Calculated properties

La4Cr4O11 (space group Pm) by r²SCAN+U -> bulk elastic modulus 155 GPa
Zr$_2$TiO$_6$ (space group Fddd) by r2SCAN -> bulk elastic modulus 189 GPa
YRhSb (space group Pnma) by r2SCAN -> bulk elastic modulus 120 GPa
chromium niobate (CrNbO$_4$) (space group I4$_1$md) by r²SCAN+U -> bulk elastic modulus 223 GPa [observed: CrNbO4 (alloy, P42/mnm): bulk modulus = 180 GPa]
BaBeB5 (space group P4mm) by r2SCAN -> bulk elastic modulus 122 GPa
Cr5Si3 (space group F222) by r2SCAN -> bulk elastic modulus 114 GPa
K2SrTc2O5F2 (space group P4/nmm) by r2SCAN -> bulk elastic modulus 108 GPa
MnFe3 (space group Pm-3m) by r2SCAN -> bulk elastic modulus 155 GPa
Cs$_4$SiTe$_4$ (space group P$\bar{4}$3n) by r2SCAN -> bulk elastic modulus 13 GPa
strontium zirconate (SrZrO$_3$) (space group Imma) by r2SCAN -> bulk elastic modulus 160 GPa [observed: SrZrO3 (Pnma): bulk modulus = 157 GPa (powder, quoted from McKnight et al. and Knight and Bull)]
MnFe$_3$O$_2$(PO$_4$)$_2$ (space group P2$_1$/c) by r²SCAN+U -> bulk elastic modulus 138 GPa
NbWFe4 (space group P63mc) by PBEsol -> bulk elastic modulus 259 GPa